First-principles data

ZrMoCN in R3m was studied in DFT (PBE), where its formation energy per atom equals -0.7 eV atom⁻¹.
CaCu5 in P6/mmm, hexagonal was studied in DFT-LDA, where its formation energy per atom equals -0.1 eV atom⁻¹.
Within DFT-LDA, SnSSe in C2/m (remark: doubtful: it includes the strain energy of another functional's geometry) is found to have a formation energy per atom of -0.4 eV atom⁻¹.
Within SevenNet-0 (machine-learned potential), PbAl2ZrSe6 in I-42m is found to have a formation energy per atom of -0.7 eV atom⁻¹.
Cs2Pd3Se4 in Fddd, orthorhombic was studied in AM05 (remark: doubtful: it includes the strain energy of another functional's geometry), where its formation energy per atom equals -0.8 eV atom⁻¹.
Al2Ni in P-3m1, trigonal was studied in DFT (PBEsol), where its formation energy per atom equals -0.3 eV atom⁻¹.
Within PET-OMat-S (machine-learned potential), In2AlSb2As in P3m1 is found to have a formation energy per atom of -0.2 eV atom⁻¹.
InBSb2 in R3m was studied in DFT (PBE), where its formation energy per atom equals 0.4 eV atom⁻¹.
Fe2Ni in P-3m1, trigonal was studied in PET-OMat-S (machine-learned potential), where its formation energy per atom equals 0.0 eV atom⁻¹.
Within DFT (PBE), Cd2InN in Cmcm, orthorhombic is found to have a formation energy per atom of 0.4 eV atom⁻¹.
Fe2Mo in P6_3/mmc, hexagonal was studied in RPBE (remark: doubtful: it includes the strain energy of another functional's geometry), where its formation energy per atom equals 0.0 eV atom⁻¹.
Within DFT (PBE), calcium zirconium trioxide in I4/mcm, tetragonal is found to have a formation energy per atom of -3.3 eV atom⁻¹. Experiment gives CaZrO3 (Pnma) a formation enthalpy of -1776 kJ/mol (powder, 298.15 K, hydrofluoric acid solution calorimetry).
Within DFT (PBE), Cd4Zn3Se7 in Imm2 is found to have a formation energy per atom of -0.6 eV atom⁻¹.
Within DFT (PBE), RuFe2Ni in P4/mmm, tetragonal is found to have a formation energy per atom of 0.1 eV atom⁻¹.
Hf3SnO8 in Pmm2 was studied in DFT-LDA, where its formation energy per atom equals -3.5 eV atom⁻¹.
SrPbTi2O6 in Pmm2, orthorhombic was studied in SevenNet-l3i5 (machine-learned potential), where its formation energy per atom equals -2.7 eV atom⁻¹.